Computed values

Pb2Ti3O8 (space group R-3m); r²SCAN; atomic volume 14.5 A^3/atom
MgZnO2 (space group I41/amd); HSE; atomic volume 9.5 A^3/atom
Zn(SH)2 (space group Fdd2); HSE; atomic volume 18.1 A^3/atom
AlMoO4 (space group C2/m); r²SCAN; atomic volume 9.8 A^3/atom
Mo2O3 (space group Ia-3); r²SCAN+U; atomic volume 12.4 A^3/atom
Ni3Rh3GeAs3 (space group P-6m2); r²SCAN; atomic volume 15.1 A^3/atom
WMn4Sn4 (space group C2/m); r²SCAN; atomic volume 19.6 A^3/atom
BiAsTe3 (space group C2/m); r²SCAN+U+rVV10; atomic volume 32.0 A^3/atom
Sr6Mg2Sb2Te5 (space group R-3m); r²SCAN+rVV10; atomic volume 34.7 A^3/atom
LaCuO2 (space group P63/mmc); GGA-PBEsol; atomic volume 17.7 A^3/atom; vs observed: LaCuO2 (R-3m): volume = 18.10 Å³/atom (diffraction)
IrSiTe (space group P21/c); r²SCANh; atomic volume 19.2 A^3/atom
Ag3Al5S9 (space group Cc); r²SCAN+rVV10; atomic volume 21.0 A^3/atom
LiBeAl3Si33C36 (space group Cm); r²SCANh; atomic volume 10.2 A^3/atom
CaAg2SiSe4 (space group I222); r²SCAN+rVV10; atomic volume 23.8 A^3/atom
Li24NiZn7P4 (space group P3m1); GGA-PBEsol; atomic volume 13.5 A^3/atom
Na2ThI4Cl2 (space group P42/mnm); r²SCAN+rVV10; atomic volume 37.6 A^3/atom